{"compound": "HfPtRh2", "space_group": "No. 123", "method": "SCAN", "electronic density of states near the Fermi level (within about 0.2 eV) [states/eV per atom]": 0.521, "mean carrier speed at the Fermi energy [10⁵ m/s]": 5.394}
{"compound": "wurtzite Si0.5Ge0.5", "method": "GFN1-xTB (tight binding)", "volume [A^3/atom]": 23.2}
{"compound": "Mo3TiC4", "space_group": "Cmmm", "system": "on the lattice of Nb3TiC4", "method": "r²SCAN", "electronic density of states near the Fermi level (within about 0.2 eV) [states/eV per atom]": 0.548}
{"compound": "AgCNS", "space_group": "No. 58", "method": "PBEsol", "calculated direct band gap [eV]": 2.170}
{"compound": "monoclinic BaCO3", "space_group": "No. 11", "system": "at 12 gigapascals", "method": "MACE-MPA-0 (machine-learned potential)", "volume [A^3/atom]": 12.2, "measured": "BaCO3 (Pnma) at ambient pressure: volume 15.22 Å³/atom (diffraction)"}
{"compound": "BaAs2P", "space_group": "C2/m", "method": "MACE-MPA-0 (machine-learned potential)", "remark": "without LO-TO splitting", "highest-frequency Γ mode without LO–TO splitting [1/cm]": 317}
{"compound": "CdZn2Te3", "space_group": "C2221", "method": "PBEsol", "volume [A^3/atom]": 29.8}
{"compound": "CdCu2SSe3Sn", "space_group": "No. 8", "system": "+1% strain applied along the [010] axis", "method": "HISS", "calculated band gap [eV]": 1.32}
{"compound": "CdLi2SiTe4", "space_group": "No. 121", "method": "MS1", "volume [A^3/atom]": 30.6}
{"compound": "cinnabar (HgS)", "space_group": "P3221", "system": "-1.6% biaxial strain in the (11-20) plane", "method": "PBEsol+D3", "volume [A^3/atom]": 19.9, "measured": "unstrained HgS (P3221): volume 23.55 Å³/atom (diffraction)"}
{"compound": "In2N4ZnZr", "space_group": "No. 82", "method": "r²SCAN+D3(BJ)", "average electron effective mass [m₀]": 0.40}
{"compound": "GeMgP2", "space_group": "No. 122", "method": "r²SCAN", "compression modulus [GPa]": 72}
{"compound": "GaAlNSb", "space_group": "Pmn21", "method": "MACE-MPA-0 (machine-learned potential)", "remark": "doubtful: it relaxed to a cell whose proportions differ from the given one's by over 8%", "formation enthalpy [eV per atom]": -0.18}
{"compound": "C3Ge2Zr", "space_group": "No. 44", "method": "HSE06", "calculated band gap [eV]": 1.58}
{"compound": "AsGa2InP2", "space_group": "No. 119", "method": "r²SCAN", "lowest zone-centre optic mode frequency (negative when imaginary) [1/cm]": 72.60, "lattice thermal conductivity at 300 K, averaged over x, y and z [W m⁻¹ K⁻¹]": 35.15, "phonon thermal conductivity κph in the plane normal to c at 300 K [W m⁻¹ K⁻¹]": 38.53, "average lattice thermal conductivity of the isotopically pure crystal at 300 K [W m⁻¹ K⁻¹]": 35.88}
{"compound": "LaNi", "space_group": "No. 166", "method": "PET-OMat-S (machine-learned potential)", "lowest zone-centre optic mode frequency (negative when imaginary) [1/cm]": 46.83}
{"compound": "Pt4AlGa3Ge4", "space_group": "P-43m", "method": "r²SCAN+SOC", "formation enthalpy [eV per atom]": -0.53}
{"compound": "ordered W0.75Mo0.25S0.75Se1.25", "space_group": "No. 156", "system": "at 1.5 gigapascals", "method": "r²SCAN+D3(BJ)", "calculated band gap [eV]": 0.63}
{"compound": "Mg7In", "space_group": "Fm-3m", "method": "HSE06", "electronic density of states near the Fermi level (within about 0.2 eV) [states/eV per atom]": 0.369}
{"compound": "Ni3RuSi8", "space_group": "No. 221", "system": "biaxial ε∥ = +0.8%, (001) plane", "method": "PBEsol", "remark": "doubtful", "elastic strain energy [meV/atom]": 0.659}
{"compound": "Rh2Ta", "space_group": "No. 65", "system": "biaxial ε∥ = -0.8%, (001) plane", "method": "r²SCAN", "remark": "without LO-TO splitting", "highest-frequency Γ mode without LO–TO splitting [1/cm]": 240}
{"compound": "Ta2TiW3", "space_group": "No. 38", "method": "PBEsol", "formation enthalpy [eV per atom]": -0.05}
{"compound": "AlS", "space_group": "R-3m", "method": "HSE06+D3(BJ)", "lowest zone-centre optic mode frequency (negative when imaginary) [1/cm]": 91.64}
{"compound": "Al5As6In", "space_group": "No. 21", "method": "r²SCAN", "lowest zone-centre optic mode frequency (negative when imaginary) [1/cm]": 73.08, "lattice thermal conductivity at 300 K, averaged over x, y and z [W m⁻¹ K⁻¹]": 30.20, "average lattice thermal conductivity of the isotopically pure crystal at 300 K [W m⁻¹ K⁻¹]": 30.26}